Zr4NiCu(100) surface (I422, tetragonal), 13.1 Å thick film; HISS; calculated VBM–CBM gap: 0.00 eV
Ti2SiGe3 (C222, orthorhombic), V_{Ge}⁰ center (10-fold site), supercell size: 36 atoms; r2SCAN+rVV10; near-Fermi-level density of states (DOS, window half-width ≈ 0.4 eV): 0.444 states/eV per atom
triclinic CuWO4; HISS (remark: not the ground state); highest spin moment of any atom: 0.809 μB [expt.: ordered moment 0.67 μB (for Cu)]
AgHgSI (P212121), (010) surface, 3.8 Å film; HSEsol; calculated minimum direct band gap: 3.110 eV
Pd7Ag5 (Pmm2, orthorhombic), V_{Ag}⁰ center (next to 5 Ag and 7 Pd), supercell size: 36 atoms; HSE06; near-Fermi-level density of states (DOS, window half-width ≈ 0.4 eV): 0.546 states/eV per atom
Sc4GeO8 (C2/m); HSEsol (remark: doubtful); hole effective mass (harmonic mean over directions): 6.173 mₑ
InGa3P3Sb (Pmm2, orthorhombic), As_{Sb} center, 1 of 4 replaced; r2SCANh; calculated widest band gap in the vicinity of the Fermi level: 0.996 eV; calculated gap between the highest occupied and lowest unoccupied levels: 0.996 eV
MgTi3C (Pm-3m, cubic); r2SCAN+SOC; near-Fermi-level density of states (DOS, window half-width ≈ 0.4 eV): 0.580 states/eV per atom
Ta7NbC8 (R-3m, rhombohedral); PBEsol; near-Fermi-level density of states (DOS, window half-width ≈ 0.4 eV): 0.313 states/eV per atom
Zr2CoNi2PdGe3 (Amm2, orthorhombic); PET-OMat-S (machine-learned potential); θD^el: 335.4 K
TiPo(10-10) surface (P6_3/mmc, hexagonal), 9.7 Å thick film; HSE06 (remark: doubtful: it includes the strain energy of another functional's geometry); E_surf: 0.37 J m⁻²
Sr2OsH6 (Fm-3m, cubic); r2SCAN; mean atomic volume: 12.3 A^3/atom
CaGe2O5 (P-1), Br substituting for O (site 1 of 5), 1 in 20; LAK (remark: doubtful: it includes the strain energy of another functional's geometry); energy of substitution: 5.83 eV
CaInVF6 (P312, trigonal), Vac_{F}⁰ center, supercell size: 27 atoms; HSE06 (remark: doubtful); calculated widest band gap in the vicinity of the Fermi level: 2.337 eV
WCrCo2 (P4/mmm, tetragonal); HSE06; near-Fermi-level density of states (DOS, window half-width ≈ 0.4 eV): 0.437 states/eV per atom
V6Mo(100) surface (C2/m, monoclinic), 17.8 Å thick film; v2-sregTM; work function Φ: 4.12 eV